Ta₂HfMg₃Nd₂La₂Ba₂O₁₈ in P3̄, trigonal by r2SCAN meta-GGA → average volume per atom 13.0 Å³ per atom
tetragonal WO₃ in P4/nmm, tetragonal by r²SCAN+rVV10 → average volume per atom 13.8 Å³ per atom; vs lab value: volume = 13.83 Å³/atom (diffraction)
Ni₂PO₄F in C2/c, monoclinic by r²SCAN+U → average volume per atom 10.8 Å³ per atom
Ga₂Ru₄MnGe₆ in I4₁22, tetragonal by r2SCAN meta-GGA → average volume per atom 15.0 Å³ per atom
Li₅Te₄F in I4̄, tetragonal by r²SCAN+rVV10 → average volume per atom 21.4 Å³ per atom
GaLiAs in P3̄m1, trigonal by r2SCAN meta-GGA → average volume per atom 19.4 Å³ per atom
Pt₇I₈Br₆ in Pnnm, orthorhombic by r2SCAN meta-GGA → average volume per atom 36.0 Å³ per atom
Cd₂MgAs₂ in I4₁/acd, tetragonal by r2SCAN meta-GGA → average volume per atom 25.1 Å³ per atom
In₅F₁₂ in Im3̄, cubic by r²SCAN+rVV10 → average volume per atom 17.3 Å³ per atom
WLu₆O₁₂ in R3̄, rhombohedral by HSE06 hybrid DFT → average volume per atom 12.9 Å³ per atom
Cu₂Ni₃P₈ in P1̄, triclinic by r2SCAN meta-GGA → average volume per atom 16.3 Å³ per atom
CuNa₂AsS₄ in Pc, monoclinic by r²SCAN+rVV10 → average volume per atom 21.6 Å³ per atom
CuCsO₂ in I4₁/amd, tetragonal by r²SCAN+U → average volume per atom 22.2 Å³ per atom; vs lab value: CuCsO2 (Cmcm): volume = 21.59 Å³/atom (diffraction)
Ga₃ScHO₅ in C2/m, monoclinic by HSE06 hybrid DFT → average volume per atom 13.7 Å³ per atom
B2PS in P-3m1 by r2SCAN meta-GGA → average volume per atom 13.2 Å³ per atom
AgLaCaSe₂S in Pnma, orthorhombic by r2SCAN meta-GGA → average volume per atom 25.1 Å³ per atom
Ti₂CSe in P6₃/mmc, hexagonal by r2SCAN meta-GGA → average volume per atom 13.4 Å³ per atom
BaPb4O5 in P4/n by HSEsol → average volume per atom 21.4 Å³ per atom
TaHgSe₂ in P6̄m2, hexagonal by r²SCAN+rVV10 → average volume per atom 25.2 Å³ per atom
SnAu₂CdS₄ in P4̄2c, tetragonal by r2SCAN meta-GGA → average volume per atom 25.7 Å³ per atom
NiLaSrH₅ in P2₁/m, monoclinic by r2SCAN meta-GGA → average volume per atom 12.2 Å³ per atom
K2NiF4-type RuBa₂O₄ by r2SCAN meta-GGA → average volume per atom 15.5 Å³ per atom
Al₅ScN₅ in P3m1, trigonal by r2SCAN meta-GGA → average volume per atom 11.4 Å³ per atom
YNiAl2 in Cmcm by r2SCAN meta-GGA → average volume per atom 17.7 Å³ per atom